Calculated properties

compound & space group & case & measured & functional & remark & result \\
\hline
NaMoIn2F6 & P4/mmm & P4/mmm order with 67% unlike pairs & - & PBEsol & doubtful: the gap is so narrow that the bands may be crossed or inverted & theoretical energy gap 0.12 eV \\
Zn$_{4}$LaBa$_{3}$ & P4/mmm & - & - & OFR2 & doubtful: it includes the strain energy of another functional's geometry & ΔE$_{f}$ -0.18 eV/atom \\
Hg$_{2}$SiGe$_{2}$ & Cm & - & - & PET-OMAD-S (machine-learned potential) & - & ΔE$_{f}$ 0.22 eV/atom \\
CaIrO3-type Al2O3 & Cmcm & at 3 GPa & Al2O3 (R-3c) at ambient pressure: volume 8.53 Å³/atom (diffraction) & r²SCAN & - & average volume per atom 8.0 Å3/atom \\
ZnFe$_{2}$Co & P4mm & - & - & MACE-MPA-0 (machine-learned potential) & - & ΔE$_{f}$ 0.00 eV/atom \\
vanadium oxyphosphate & P4$_{2}$/mbc & ε = +2% along [001], all other strain components zero & - & r2SCAN+D3(BJ) & - & m$_{e}$* 2.90 mₑ \\
MgYAu2 & Amm2 & - & - & PET-OMAD-S (machine-learned potential) & - & lowest zone-centre optic mode frequency (negative when imaginary) 62.07 cm-1 \\
C$_{10}$H$_{12}$N$_{2}$ & P2$_{1}$/c & - & - & r2SCAN+D3(BJ) & - & harmonic mean of the directional hole effective masses 2.243 mₑ \\
MnScSi & P4/nmm & - & - & r²SCAN & - & ΔE$_{f}$ -0.66 eV/atom \\
krypton & P6$_{3}$/mmc & ε = +2% along [1$\bar{1}$00], all other strain components zero & - & r2SCAN+D3(BJ) & - & lowest zone-centre optic mode frequency (negative when imaginary) 23.12 cm-1 \\
SrMoPO2 & P4/mmm & at 12 GPa & - & r²SCAN & - & a-axis length 3.955 Å; unit-cell parameter c 4.667 Å; density 5.609 g/cm^3; mean NN distance 2.212 Å; shortest Sr–neighbor distance in the first coordination shell 2.796 Å; distance from Sr to its farthest first-shell neighbor 3.059 Å \\
Cr$_{2}$CoSe$_{4}$ & C2/m & - & - & HSE06 & - & DOS near E$_{F}$ (about ±0.2 eV) 0.203 states/eV per atom; spin polarisation in the vicinity of the Fermi level 87.83 %; largest single-site spin moment (m$_{max}$) 3.136 μ_B \\
ZnCd$_{2}$Mg$_{3}$Te$_{6}$ & P$\bar{4}$m2 & - & - & PBEsol+D3 & - & harmonic mean of the directional hole effective masses 0.302 mₑ \\
SrRuTeO6 & P312 & -2.25% biaxial strain in the (0001) plane & - & MACE-MPA-0+D3(BJ) (machine-learned potential) & - & energy relative to the unstrained structure 10.49 meV/atom; average in-plane stress (tensile positive) -5.299 GPa \\
Ga5AlB2N8 & P3m1 & at 6 GPa & - & PBEsol & - & m$_{e}$* 0.33 mₑ \\
HgZn$_{3}$Mg$_{6}$S$_{2}$Te$_{8}$ & Cm & (100) biaxial strain, ε = -2% & - & PBEsol & - & average volume per atom 28.9 Å3/atom \\
Al$_{5}$GaP$_{5}$As & P3m1 & - & - & PET-OMAD-S (machine-learned potential) & - & bulk elastic modulus 79 GPa \\
AlGaInSb$_{3}$ & I4mm & - & - & PET-MAD-S 1.6 (machine-learned potential) & - & G$_{H}$ 26.17 GPa; Young's modulus (Voigt–Reuss–Hill average) 67.48 GPa; stiffness matrix element C11 96.07 GPa; stiffness matrix element C12 62.39 GPa; stiffness matrix element C13 23.32 GPa; stiffness matrix element C33 82.33 GPa \\
PtCo$_{5}$WTi & Pmm2 & - & - & HSE06 & without LO-TO splitting & highest phonon wavenumber at q = 0 (without LO–TO splitting) 302 cm-1 \\
C$_{6}$H$_{4}$BrNO & P2$_{1}$/c & at 2 GPa & - & HSE06+D3 & - & distance from N to its farthest first-shell neighbor 1.338 Å; change in cell volume -13.10 % \\
VNa$_{3}$SSe$_{3}$ & R3m & keeping the Ag$_{3}$VSSe$_{3}$ lattice & - & PBEsol+DMFT & - & maximum long-time d-shell magnetic moment in the paramagnetic phase 0.041 μ_B; largest instantaneous d-shell moment m$_{inst}$ 1.718 μ_B \\
CoFe$_{7}$ & Pmmm & - & - & PBEsol & - & ΔE$_{f}$ -0.01 eV/atom \\
SnCuO$_{2}$ & Imma & - & - & HSEsol & not the ground state & largest single-site spin moment (m$_{max}$) 0.708 μ_B \\
NbPtIn & P-62m & on the lattice of ZrPtIn & - & PBEsol & - & DOS near E$_{F}$ (about ±0.2 eV) 1.283 states/eV per atom \\
W$_{3}$S$_{2}$Se$_{2}$Te$_{2}$ & P3m1 & at 0.5 GPa & - & HSE06+D3 & - & theoretical lowest direct band-gap energy E$_{dir}$ 1.991 eV; harmonic mean of the directional hole effective masses 0.957 mₑ \\
SnNi$_{6}$Sr$_{2}$ & C2/m & under uniaxial strain of +1% in the [100] direction & - & HSE06 & - & DOS near E$_{F}$ (about ±0.2 eV) 0.300 states/eV per atom; energy relative to the unstrained structure 0.308 meV/atom; uniaxial normal stress (compression negative) 0.426 GPa \\
A-lanthanum(III) oxide & - & applied [1$\bar{1}$00]–[0001] shear of +4.5% & - & r2SCAN+SOC & doubtful & m$_{e}$* 1.34 mₑ \\
strontium hexafluorogermanate & Fm$\bar{3}$m & - & - & SevenNet-0 (machine-learned potential) & - & G$_{H}$ 20.03 GPa; Young's modulus (Voigt–Reuss–Hill average) 53.15 GPa; stiffness matrix element C11 129.7 GPa; stiffness matrix element C12 11.82 GPa; stiffness matrix element C44 7.73 GPa; Poisson's ratio from the Hill-averaged bulk and shear moduli 0.327 \\
Au5In & P2/m & - & - & r²SCAN & - & DOS near E$_{F}$ (about ±0.2 eV) 0.285 states/eV per atom \\
CdRb$_{2}$CsF$_{5}$ & Immm & (100) biaxial strain, ε = -2.25% & - & HSE06 & - & distance from Rb to its farthest first-shell neighbor 2.943 Å; ε$_{zz}$ (z normal to the (100) plane) 1.363 % \\
AlCuNi & Imma & at 3 GPa & - & HSE06 & doubtful: the k-mesh, or the interpolation on it, may be too coarse & DOS near E$_{F}$ (about ±0.2 eV) 0.376 states/eV per atom \\
Ag$_{4}$Ge$_{2}$S$_{4}$TeSe & Cm & (001) biaxial strain, ε = -2% & - & PBEsol & - & average volume per atom 23.1 Å3/atom \\